DFT (r2SCAN) predicts that copper titanium telluride (Cu$_4$TiTe$_4$) [I$\bar{4}$2m, No. 121] has a volume per atom of 23.8 Å³/atom.
DFT (PBEsol) gives strontium palladium phosphide (SrPdP) [P$\bar{6}$m2, No. 187] a volume per atom of 21.4 Å³/atom.
DFT (r2SCAN) predicts that sodium palladium hydride (NaPdH) [P4/mmm, No. 123] has a volume per atom of 13.7 Å³/atom.
hybrid DFT (HSE06) predicts that Ba$_2$Ca$_7$B$_{18}$S$_{36}$ [P$\bar{3}$, No. 147] has a volume per atom of 21.8 Å³/atom.
r2SCAN+rVV10 predicts that NdRu2Ir2B4 [P42] has a volume per atom of 12.6 Å³/atom.
DFT (r2SCAN) gives LaAuCd [P-62m] a volume per atom of 25.2 Å³/atom. Measurements on it find a volume of 24.74 Å³/atom (diffraction).
r2SCAN+rVV10 gives Hg$_2$P$_3$Cl [C2/c, No. 15] a volume per atom of 21.9 Å³/atom.
DFT (PBEsol) predicts that K$_2$TlAsS$_3$ [P2$_1$3, No. 198] has a volume per atom of 28.5 Å³/atom.
DFT (r2SCAN) predicts that calcium yttrium arsenide (CaY$_5$As$_4$) [P$\bar{3}$m1, No. 164] has a volume per atom of 28.3 Å³/atom.
r2SCAN+rVV10 gives thallium telluride (TlTe) [Fm$\bar{3}$m, No. 225] a volume per atom of 31.7 Å³/atom. As measured, TlTe (I4/mcm) has a volume of 32.37 Å³/atom (diffraction).
DFT (r2SCAN) gives CeZnAsN [P4/nmm, No. 129] a volume per atom of 17.9 Å³/atom.
DFT (PBEsol) gives Mg3Pd4Sb4 [P-43m] a volume per atom of 21.7 Å³/atom.
DFT (r2SCAN) predicts that HfCu [Pm-3m] has a volume per atom of 16.6 Å³/atom.
r2SCAN+rVV10 predicts that Li2SrBi2 [P4/nmm] has a volume per atom of 26.6 Å³/atom.
DFT (r2SCAN) gives Ca2AuIn [Fm-3m] a volume per atom of 25.7 Å³/atom.
DFT (r2SCAN) predicts that calcium magnesium nitride (CaMgN) [R3m, No. 160] has a volume per atom of 19.3 Å³/atom.
r2SCAN+rVV10 gives calcium bismuth bromide (CaBiBr$_2$) [R$\bar{3}$m, No. 166] a volume per atom of 34.5 Å³/atom.
r2SCAN+rVV10 gives NbI$_2$Cl$_3$ [P2$_1$, No. 4] a volume per atom of 34.3 Å³/atom.
DFT (r2SCAN) gives MoTcP2 [P-6m2] a volume per atom of 14.2 Å³/atom.
DFT (r2SCAN) gives ScTiIr5P2 [P4/mmm] a volume per atom of 14.6 Å³/atom.
DFT (r2SCAN) predicts that Sr4NiPtCu2 [P-6m2] has a volume per atom of 31.2 Å³/atom.
r2SCAN+rVV10 gives RaAc2Te3S3 [P21/m] a volume per atom of 30.5 Å³/atom.
r2SCAN+rVV10 predicts that barium sulfide (Ba$_2$S$_3$) [Ibam, No. 72] has a volume per atom of 34.5 Å³/atom.
r2SCAN+rVV10 predicts that sodium copper sulfide (NaCu$_4$S$_4$) [P$\bar{3}$m1, No. 164] has a volume per atom of 16.4 Å³/atom.
DFT (r2SCAN) gives pyrochlore-type La$_2$Zr$_2$O$_7$ a volume per atom of 14.4 Å³/atom. Measurements on it find a volume of 14.26 Å³/atom (diffraction).
DFT (r2SCAN) predicts that lithium barium indium phosphide (LiBaIn$_2$P$_3$) [P6$_3$/mmc, No. 194] has a volume per atom of 25.2 Å³/atom.
hybrid DFT (HSE06) gives Th3P4-type Th$_3$As$_4$ a volume per atom of 24.8 Å³/atom.
DFT (PBE) gives ZrBH [R-3m] a volume per atom of 9.7 Å³/atom.
DFT (r2SCAN) gives lithium barium arsenide (Li$_2$BaAs$_2$) [I4/mmm, No. 139] a volume per atom of 22.1 Å³/atom.
DFT (PBEsol) gives rhodium gallium germanide (RhGaGe) [F$\bar{4}$3m, No. 216] a volume per atom of 16.7 Å³/atom.
r2SCAN+D4 gives yttrium gold chloride (YAuCl$_6$) [C2, No. 5] a volume per atom of 29.1 Å³/atom.
DFT (PBEsol) predicts that sodium lithium fluoride (Na$_2$LiF$_3$) [P$\bar{3}$m1, No. 164] has a volume per atom of 10.9 Å³/atom.